HISS run on Ti4Rh4As3P (Pm, monoclinic) finished: electronic density of states near the Fermi level (within about 0.4 eV) = 0.185 states/eV per atom
BEEF-vdW run on Cu2GeSe3 (copper germanium selenide) (Fdd2, orthorhombic), at 2 GPa finished: electronic density of states near the Fermi level (within about 0.4 eV) = 0.148 states/eV per atom
r2SCAN+D3(BJ) run on TaSn3S8 (P-3m1, trigonal), -1% biaxial strain in the (0001) plane finished: electronic density of states near the Fermi level (within about 0.4 eV) = 0.162 states/eV per atom, ΔE vs. the undeformed cell = 2.527 meV/atom, mean in-plane stress (negative in compression) = -1.840 GPa
r2SCAN+SOC run on TaGe2 (tantalum digermanide) (Pnma, orthorhombic), +1.5% uniaxial strain along [100] finished: electronic density of states near the Fermi level (within about 0.4 eV) = 0.422 states/eV per atom
HISS+SOC run on Sc6CuTeSe (P-62c, hexagonal) finished: electronic density of states near the Fermi level (within about 0.4 eV) = 0.633 states/eV per atom
DFT-HSE06 run on Au4AlGa (Pmc21) finished: electronic density of states near the Fermi level (within about 0.4 eV) = 0.195 states/eV per atom
DFT-HSE06 run on SrMnNiSi2 (C2, monoclinic), on the lattice of SrMnNiGe2 finished: electronic density of states near the Fermi level (within about 0.4 eV) = 0.375 states/eV per atom, DOS spin polarization near E_F = 5.57 %, largest atomic spin magnetic moment = 3.633 μ_B
rVV10 run on Nb2SSeTe2 (P3m1, trigonal), P3m1 order with 20% unlike pairs finished: electronic density of states near the Fermi level (within about 0.4 eV) = 0.760 states/eV per atom, configurational energy relative to the ordered P3m1 structure containing 0% unlike pairs = -1.957 meV/atom
DFT-PBEsol run on MnFeIr2Co2In2 (P-4m2, tetragonal), P-4m2 order with 100% unlike pairs finished: electronic density of states near the Fermi level (within about 0.4 eV) = 0.547 states/eV per atom, DOS spin polarization near E_F = 8.81 %, largest atomic spin magnetic moment = 3.307 μ_B
HLE17 run on CoNi5O8 (F-43m, cubic), +2% biaxial strain in the (111) plane finished: electronic density of states near the Fermi level (within about 0.4 eV) = 0.769 states/eV per atom, DOS spin polarization near E_F = 33.27 %, largest atomic spin magnetic moment = 2.424 μ_B
DFT-HSE06 run on ZrTiWTe6 (P-31c, trigonal) finished: electronic density of states near the Fermi level (within about 0.4 eV) = 0.433 states/eV per atom
DFT (LDA) run on Ir3CuZn4 (Cmcm, orthorhombic) finished: electronic density of states near the Fermi level (within about 0.4 eV) = 0.433 states/eV per atom
DFT (LDA) run on Ti3SnSe3Te5 (P3m1, trigonal), on the lattice of Ti3VSe3Te5 finished: electronic density of states near the Fermi level (within about 0.4 eV) = 0.685 states/eV per atom
r2SCAN+D3(BJ) run on P (phosphorus) (Immm, orthorhombic), at 4 GPa finished: electronic density of states near the Fermi level (within about 0.4 eV) = 0.233 states/eV per atom
DFT-PBEsol run on Hf4MoSi3 (I4/mcm), +1.6% biaxial strain in the (110) plane, other dimensions held finished: electronic density of states near the Fermi level (within about 0.4 eV) = 0.564 states/eV per atom, ΔE vs. the undeformed cell = 10.71 meV/atom, mean in-plane stress (negative in compression) = 6.079 GPa
PBEsol+D3(BJ) run on Mg4TeSeS10 (P-1), at 1 GPa finished: electronic density of states near the Fermi level (within about 0.4 eV) = 0.256 states/eV per atom
DFT-r2SCAN run on Ca4Cu8SnGeAs6 (I-42m, tetragonal) finished: electronic density of states near the Fermi level (within about 0.4 eV) = 0.264 states/eV per atom
DFT-HSE06 run on FeCuAl (P4/nmm, tetragonal), spins up-up-down-down finished: electronic density of states near the Fermi level (within about 0.4 eV) = 0.267 states/eV per atom, largest atomic spin magnetic moment = 2.657 μ_B
r2SCAN+rVV10 run on L10 PtFe (P4/mmm, tetragonal) (remark: not the ground state) finished: electronic density of states near the Fermi level (within about 0.4 eV) = 0.881 states/eV per atom, largest atomic spin magnetic moment = 3.322 μ_B; vs expt.: ordered moment = 2.8 μB (for Fe, by neutron diffraction, on a bulk sample)
DFT-r2SCAN run on MnFe3Ni8 (Fmmm, orthorhombic), +4.5% shear strain between [001] and [010] finished: electronic density of states near the Fermi level (within about 0.4 eV) = 0.655 states/eV per atom, DOS spin polarization near E_F = -56.18 %, largest atomic spin magnetic moment = 3.625 μ_B, ΔE vs. the undeformed cell = 9.082 meV/atom, shearing stress = 5.768 GPa
DFT-HSE06 run on Mg2AgAu3Hg10 (Cm, monoclinic) finished: electronic density of states near the Fermi level (within about 0.4 eV) = 0.280 states/eV per atom
DFT-r2SCAN run on Ta3Pb (I-42m, tetragonal), -3% biaxial strain in the (110) plane finished: electronic density of states near the Fermi level (within about 0.4 eV) = 0.655 states/eV per atom, ΔE vs. the undeformed cell = 31.86 meV/atom, mean in-plane stress (negative in compression) = -4.340 GPa
OFR2 run on TaNi3 (P21/m) finished: electronic density of states near the Fermi level (within about 0.4 eV) = 0.519 states/eV per atom
WC run on Ba4WSnO8 (P4/mmm, tetragonal) finished: electronic density of states near the Fermi level (within about 0.4 eV) = 0.223 states/eV per atom